We ran PBEsol on Sn2Mg (space group R-3m, rhombohedral) and found that its formation energy is -0.09 eV/atom.

We ran HSE06 on Ga7P6Sb (space group R3m, rhombohedral) and found that its volume per atom is 21.5 A^3/atom.

When Cu4K4SeS3 (space group Imm2, orthorhombic) (ε_biax = +1.2% in the (010) plane) is calculated with PET-OMAD-S+D3(BJ) (machine-learned potential) (remark: without LO-TO splitting), the top zone-centre optical mode is 320 cm^-1.

When sodium sulfhydrate (NaHS) (space group P2_1/m, monoclinic) (same cell size and shape as NaHSe) is calculated with AM05, the frequency of the lowest Γ-point optical mode (negative values denote imaginary frequencies) is 79.72 cm^-1.

When GaAlIn2S4 (space group P1, triclinic) is calculated with PBEsol (remark: without LO-TO splitting), the top zone-centre optical mode is 465 cm^-1.

We ran r2SCAN on KScHf2O6 (space group Imm2) and found that its formation energy is -3.43 eV/atom.

When aluminum orthoniobate (AlNbO4) (space group Cmmm, orthorhombic) (+3% axial strain in the [100] direction) is calculated with PBEsol, the frequency of the lowest Γ-point optical mode (negative values denote imaginary frequencies) is 91.52 cm^-1.

We ran PET-OMat-S (machine-learned potential) on Co8Pd (space group I4/mmm, tetragonal) and found that its bulk elastic modulus is 173 GPa.

We ran optB88-vdW on HfW2N (space group P4/nmm) and found that its calculated electronic band gap is 0.00 eV.

When Bi3Ni2Fe2Zr4Sb (space group C2, monoclinic) is calculated with PBEsol, the volume per atom is 19.2 A^3/atom.

We ran r²SCAN+rVV10 on MoCu3 (space group P63/mmc) and found that its calculated electronic band gap is 0.00 eV.

We ran PET-OMat-S (machine-learned potential) on diyttrium triselenide (Y2Se3) (space group C2/m, monoclinic) (ε_biax = +3% in the (001) plane) and found that its volume per atom is 30.3 A^3/atom.

We ran r2SCAN on delta′-niobium(III) nitride and found that its frequency of the lowest Γ-point optical mode (negative values denote imaginary frequencies) is 175.1 cm^-1.

We ran PBEsol on gallium sesquiselenide (Ga2Se3) (space group I4_1md, tetragonal) and found that its volume per atom is 27.5 A^3/atom. When Ga2Se3 (Cc) is measured, the volume is 24.56 Å³/atom (diffraction).

We ran PBEsol on InSc2YN4 (space group I-4m2, tetragonal) and found that its frequency of the lowest Γ-point optical mode (negative values denote imaginary frequencies) is 138.0 cm^-1.

When rhombohedral LaGaO3 (space group R-3c) (+3.6% uniaxial strain along [1-100]) is calculated with HSE06, the calculated electronic band gap is 5.21 eV. Experiment gives unstrained LaGaO3 (orthorhombic perovskite, Pnma) a band gap of 4.4 eV.

When TiTaB4 (space group Pmmm, orthorhombic) (1/1 superlattice) is calculated with AM05+SOC, the D(E) averaged from about 0.4 eV below to about 0.4 eV above E_F is 0.245 states/eV per atom.

We ran PBEsol on Au4Sr4AsP3 (space group Imm2, orthorhombic) and found that its Hill shear modulus is 23.02 GPa, its E_VRH is 59.15 GPa, its highest Γ-point phonon frequency of the simulation cell is 316.8 cm^-1, its excess enthalpy over a mechanical mixture of Cmc21 SrAuP and Cmc21 SrAuAs is 0.912 meV/atom, its isotropic Poisson ratio (VRH) is 0.285 and its polycrystalline P-wave velocity is 3.199 km s⁻¹.

When LaRbO2 (space group P6_3/mmc, hexagonal) is calculated with MACE-MPA-0 (machine-learned potential), the volume per atom is 20.2 A^3/atom. As measured, LaRbO2 (R-3m) has a volume of 19.82 Å³/atom (diffraction).

When pyrite-type platinic oxide is calculated with r2SCAN, the cell parameter a is 4.919 angstrom, the crystallographic density D_x is 12.67 g/cc and the mean distance to the closest neighbouring atom is 2.010 angstrom. When PtO2 (P-3m1) is measured, the density is 10.2 g/cm³.

When CuNiTe (space group F-43m, cubic) is calculated with WC, the D(E) averaged from about 0.2 eV below to about 0.2 eV above E_F is 0.506 states/eV per atom and the average electron speed at the Fermi level is 6.081 10⁵ m/s.

We ran HSE06 on AlGaLi2O4 (space group I-4, tetragonal) and found that its crystallographic density D_x is 3.479 g/cc, its mean distance to the closest neighbouring atom is 1.832 angstrom, its cell parameter a is 4.431 angstrom, its lattice parameter c is 8.489 angstrom and its mean bond length between the Li site and its 4 nearest neighbours is 1.985 angstrom.

When BiMoN3 (space group Pmc21) is calculated with PET-OMat-S+D3(BJ) (machine-learned potential), the bulk elastic modulus is 84 GPa.

We ran rVV10 on AsSeCl (space group P2_1/m, monoclinic) and found that its Hill shear modulus is 13.68 GPa, its E_VRH is 35.21 GPa and its isotropic Poisson ratio (VRH) is 0.287.